1T-vanadium(IV) selenide | MS2 | calculated band gap: 0.0 eV
EuIG garnet | r2SCAN meta-GGA | volume: 12 Å³/atom; vs experiment: volume = 12.20 Å³/atom (diffraction)
potassium iodide (KI) (space group Fm-3m) | rev-vdW-DF2 | volume: 43 Å³/atom; vs experiment: volume = 43.78 Å³/atom (diffraction)
chalcopyrite LiInTe2 (space group I-42d) | r2SCAN+rVV10 | formation energy: -0.7 eV/atom
α-anhydrous sodium tetraborate (space group P-1) | PET-OMat (a learned potential that was trained on PBE), at its own relaxed structure and not DFT's | formation energy: -2.4 eV/atom; vs experiment: formation enthalpy = -3291 kJ/mol, or -2.624 eV/atom (triclinic, 298 K)
L12 Zr₃Al | optB88-vdW | elastic constant C33: 150 GPa | elastic constant C44: 72.4 GPa | elastic constant C66: 72.4 GPa
rutile titanium(IV) oxide (space group P4₂/mnm) | LAK | formation energy: -3.4 eV/atom; vs experiment: formation enthalpy = -945 kJ/mol (rutile, 298.15 K)
K₂AgVS₄ (space group Fddd) | HSE06 hybrid DFT | formation energy: -1.1 eV/atom
spinel ferrous chromite | PBE+D3 (remark: D3 may have made this false) | bulk modulus: 186 GPa; vs experiment: bulk modulus = 203.7 GPa (298 K, adiabatic)
beta-silver monoiodide (space group P6₃mc) | BLYP | formation energy: -0.3 eV/atom; vs experiment: formation enthalpy = -14.9 kcal/mol (hexagonal)
ZrSeS (space group P3m1) | r2SCAN+D3 | formation energy: -1.7 eV/atom
B2 ScRu (space group Pm-3m) | LAK | lattice constant a: 3.242 Å; vs experiment: a = 3.203 Å (CsCl type)